## CsB3H3 (Fm-3m), neutral Cs interstitial, 28-atom cell
r2SCAN+D3(BJ) results
remark: doubtful
M_tot per cell: 0.333 μB
maximum site-projected spin moment: 0.019 μB

## YTiNO2 (I2_12_12_1), As_N center, 1-in-8 replacement
r²SCAN results
ΔE_sub: 4.64 eV

## CaSnO3 (P21/c), neutral Sn interstitial, 40-atom cell
DD-r2SCANH results
remark: doubtful
calculated maximum gap around the Fermi energy: 2.723 eV
lab value: undoped CaSnO3 (Pnma): band gap 4.4 eV (powder, diffuse reflectance)

## Ta2Nb(100) slab (I4/mmm), t_film = 6.6 Å
vdW-DF-cx results
remark: doubtful: it includes the strain energy of another functional's geometry
surface energy: 3.20 J/m^2

## PdSnS (P213), neutral Sn vacancy, 24-atom cell, from the pure elements
SOGGA results
formation energy E_f: 3.19 eV

## InGa2P2Sb(010) slab (Imm2), t_film = 8.2 Å
HSEsol results
calculated direct band gap: 0.952 eV

## W2SSeTe2 (P3m1)
r2SCAN+D3(BJ) results
calculated maximum gap around the Fermi energy: 0.331 eV
calculated energy separation between the highest filled and lowest empty states: 0.331 eV

## Co3Pd (P-6m2)
PBEsol results
net magnetic moment μ: 1.34 Bohr magnetons per atom

## Ni2Al3 (I4/mmm)
HSE06 results
density of electronic states g(E) within roughly 0.4 eV on either side of the Fermi level: 0.199 states/eV per atom

## Co2NiCu(11-20) slab (R3m), t_film = 7.4 Å
PBEsol results
mean nearest-neighbor separation: 2.362 angstrom
film thickness (nucleus to nucleus): 6.138 angstrom
shortest interatomic contact: 2.316 angstrom

## Sc2Pd2Ge(110) slab (C2/c), t_film = 9.5 Å
HSE06 results
work function: 3.03 eV

## In2AlPAs2(10-10) slab (P-3m1), t_film = 10.0 Å
r²SCAN results
density of electronic states g(E) within roughly 0.2 eV on either side of the Fermi level: 0.266 states/eV per atom

## ScV2(100) slab (I4/mmm), t_film = 7.9 Å
PBEsol results
density of electronic states g(E) within roughly 0.2 eV on either side of the Fermi level: 1.409 states/eV per atom

## BaAg2In2 (Cmme)
r2SCAN+SOC results
density of electronic states g(E) within roughly 0.4 eV on either side of the Fermi level: 0.576 states/eV per atom

## HgZn4Se2Te3 (R3m)
HSE06 results
formation energy from the elements: -0.59 eV per atom

## V4MoPt5 (P4/mmm)
MACE-MPA-0 (machine-learned potential) results
frequency of the lowest Γ-point optical mode (negative values denote imaginary frequencies): 49.09 1/cm

## Ta2NbRu3 (P4/mmm)
PET-MAD-S 1.6 (machine-learned potential) results
C44: 38.70 GPa
Poisson's ratio νH in the Hill approximation: 0.385
longitudinal sound velocity vl (polycrystalline): 4.432 km/s
polycrystalline shear wave velocity: 1.917 km/s
Debye temperature from elastic wave velocities: 256.5 K

## CaYPd6 (P-6m2), Ca_Y^0 center, 48 atoms per supercell
rev-vdW-DF2 results
density of electronic states g(E) within roughly 0.4 eV on either side of the Fermi level: 0.775 states/eV per atom

## Ti4NbCN4 (R-3m), P_N center (next to 6 Ti), P doping level: 25%
PBEsol results
density of electronic states g(E) within roughly 0.4 eV on either side of the Fermi level: 0.436 states/eV per atom

## TiMo3 (Cmmm), (010) surface, 9.0 Å film
r²SCAN results
remark: doubtful
density of electronic states g(E) within roughly 0.2 eV on either side of the Fermi level: 1.077 states/eV per atom

## InGaP2 (P-4m2), Al_Ga center (site 3 of 3), 1-in-8 replacement
HSE06 results
calculated maximum gap around the Fermi energy: 1.831 eV
calculated energy separation between the highest filled and lowest empty states: 1.831 eV
lab value: InGaP2 (phase not stated): band gap 1.83 eV (p-type)

## Sr2AgZn (Pm)
PBEsol results
average volume per atom: 30.2 Å3/atom

## PbCd7S8 (Amm2), V_Cd^0 center (site 2 of 4), supercell size: 32 atoms, reference: pure elements
PBEsol results
formation energy E_f: 2.63 eV

## Nb3VS8 (Imm2)
rVV10 results
average volume per atom: 19.3 Å3/atom

## CoFCl, V_Co^0 center in a sheet, 36 atoms per supercell
HSE06 results
remark: doubtful
calculated maximum gap around the Fermi energy: 0.898 eV

## SrNi2Ge (P6_3/mmc), V_Ni^0 center, supercell size: 32 atoms, reference: pure elements
LDA results
remark: doubtful: it includes the strain energy of another functional's geometry
formation energy E_f: 0.78 eV

## Sc4Co3RuC8 (I-42m)
r²SCAN results
average volume per atom: 10.4 Å3/atom

## LaMn4Al8 (C2/m), Pb_Al center (10-fold site), 1-in-16 replacement
HSE12s results
remark: not the ground state
density of electronic states g(E) within roughly 0.4 eV on either side of the Fermi level: 0.344 states/eV per atom
spin polarization around the Fermi energy: -24.55 %
M_tot per cell: 30.82 μB
maximum site-projected spin moment: 4.267 μB

## SbSeCl (R-3m), sheet, 3 layers
r2SCAN+D4 results
average electron effective mass: 0.20 mₑ

## cesium octafluororhenate(VII) (CsReF8) (P4/nmm), Rb_Cs center, 1-in-4 replacement
HSE06 results
length of lattice vector a: 7.901 angstrom
lattice constant c: 5.379 angstrom
average nearest-neighbor distance at the 12-coordinate dopant site: 3.208 angstrom
relative change in volume per atom: -2.047 %

## GdYNb2O8 (I-4m2)
N12-SX results
remark: doubtful: it includes the strain energy of another functional's geometry
formation energy referenced to the I41/amd phases of GdNbO4 and YNbO4: 1.062 meV per atom

## Ba4PtAg2(110) slab (C2/m), t_film = 9.0 Å
r2SCAN+D3(BJ)-ATM results
surface energy: 0.63 J/m^2